Within PBEsol, cubic Sr2FeZnO6 (Fm-3m, #225) is found to have a density of electronic states g(E) within roughly 0.2 eV on either side of the Fermi level of 0.461 states/eV per atom, a spin polarization ratio near the Fermi energy of -76.48 % and a maximum spin magnetic moment on a single atom of 2.311 μB.

Within r2SCAN+D3(BJ), monoclinic Ti4SeS3Te4 (Cm, #8) (on the lattice of Hf4SeS3Te4) is found to have a nearest-neighbor distance averaged over all atoms of 2.526 Å and a mean Ti-site bond distance (CN = 6) of 2.665 Å.

tetragonal Ni2GeSi (P4/nmm, #129) was studied in r²SCAN, where its volume equals 12 A^3/atom.

tetragonal V5Al4 (I4/mmm, #139) was studied in LDA, where its density of electronic states g(E) within roughly 0.2 eV on either side of the Fermi level equals 0.589 states/eV per atom.

triclinic C4H5NO4Se (P-1, #2) (+1.6% uniaxial strain along [010]) was studied in r2SCAN+D3(BJ) (remark: doubtful: a label or description may not fit the structure that was computed), where its total energy per atom referenced to zero strain equals 0.061 meV atom⁻¹ and its stress along the uniaxial loading direction (positive for tension) equals 0.113 GPa.

Within PBEsol, Ag2B2S3Se (P1) (P1 order with 40% unlike pairs) (remark: doubtful: a label or description may not fit the structure that was computed) is found to have an energy measured from that of the C2 ordering with an unlike-pair fraction of 46% of 2.986 meV atom⁻¹.

Within LDA, cubic CsPbBr3 (Pm-3m, #221) (+1% uniaxial strain along [110], other dimensions held) is found to have a hole effective mass (harmonic mean over directions) of 0.111 m_e, a total energy per atom referenced to zero strain of 0.426 meV atom⁻¹ and a stress along the uniaxial loading direction (positive for tension) of 0.381 GPa. In the lab, unstrained CsPbBr3 (Pnma) shows a hole mass of 0.24 m_e (single crystal, angle-resolved photoelectron spectroscopy).

Within N12-SX, trigonal Al6Se5S (P3m1, #156) is found to have a calculated VBM–CBM gap of 1.9 eV.

NbRu4Al3 (Cmmm) (+1.6% biaxial strain in the (100) plane) was studied in PET-MAD-S 1.6 (machine-learned potential), where its volume equals 14 A^3/atom.

Within PBEsol, hexagonal Mn5Si3 (P6_3/mcm, #193) (+1% biaxial strain in the (0001) plane) is found to have a calculated VBM–CBM gap of 0.0 eV. In the lab, unstrained Mn5Si3 (P63/mcm) shows a band gap of 0 eV (metallic, no gap).

Within GLLB-SC, monoclinic Cd2HgZnS4 (Pm, #6) (-3% biaxial strain in the (001) plane) is found to have a conduction-band effective mass of 0.15 m_e.

Within PBEsol, orthorhombic Sr2Cu2O5 (Pbam, #55) (+2.4% uniaxial strain along [100]) is found to have a volume of 12 A^3/atom.

Within HSE06, trigonal TiMoReS6 (P3m1, #156) is found to have a density of electronic states g(E) within roughly 0.2 eV on either side of the Fermi level of 0.271 states/eV per atom and a maximum spin magnetic moment on a single atom of 0.124 μB.

Within PBEsol, monoclinic RbNaCdTe2 (Cm, #8) is found to have a theoretical density of 4.575 g cm⁻³, a nearest-neighbor distance averaged over all atoms of 3.066 Å, a cell length a of 13.43 Å, a unit-cell parameter b of 13.45 Å, a unit cell dimension c of 8.360 Å and a β angle of the conventional unit cell of 113.7 deg.

Within PET-OMat-S (machine-learned potential), orthorhombic YSc2InN4 (Pmmm, #47) is found to have a volume of 13 A^3/atom.

Within PBEsol, monoclinic PbCdTe2 (C2/m, #12) (on the lattice of PbZnTe2) is found to have a density of electronic states g(E) within roughly 0.4 eV on either side of the Fermi level of 0.153 states/eV per atom.

Within HSE12, monoclinic Al3GaO4 (C2, #5) is found to have a lowest photon energy hν with α ≥ 10 μm⁻¹ of 3.963 eV, a R at 589 nm of 11.02 %, a n at 589 nm of 1.994, an extinction coefficient at 589 nm of 0.000, a n at 193 nm of 1.896 and an extinction coefficient at 193 nm of 0.774.

hexagonal TiZnAl (P6_3/mmc, #194) (+2% uniaxial strain along [1-100]) was studied in LDA, where its calculated VBM–CBM gap equals 0.0 eV.

Within GW (G₀W₀@HSE06), monoclinic NaLiCoS2 (Cm, #8) is found to have a calculated VBM–CBM gap of 4.0 eV.

wurtzite GaP was studied in PBEsol, where its conduction-band effective mass equals 0.18 m_e. In the lab, GaP (F-43m) shows an electron mass of 0.254 m_e (n-type, cyclotron mass, B along [100], pulsed-field cyclotron resonance).

tetragonal EuSi2 (I4_1/amd, #141) was studied in PBEsol+U, where its density of electronic states g(E) within roughly 0.2 eV on either side of the Fermi level equals 0.299 states/eV per atom, its spin polarization ratio near the Fermi energy equals 6.07 % and its maximum spin magnetic moment on a single atom equals 6.666 μB.

Within r2SCAN+rVV10, hexagonal SnTe2 (P6_3mc, #186) (-3% biaxial strain in the (0001) plane) is found to have a cell length a of 4.033 Å, a unit cell dimension c of 13.50 Å, a theoretical density of 6.533 g cm⁻³, a nearest-neighbor distance averaged over all atoms of 2.938 Å, a min. Sn–1NN distance of 2.936 Å and a longest Sn–X distance (X = first-shell neighbor) of 2.941 Å.

orthorhombic SnGe3S4 (Pmmm, #47) (at 0.5 GPa) was studied in LDA, where its volume equals 20 A^3/atom.

orthorhombic SnIn2GeP4 (Fmm2, #42) was studied in PET-OMAD-S (machine-learned potential), where its bulk modulus B_0 equals 52 GPa.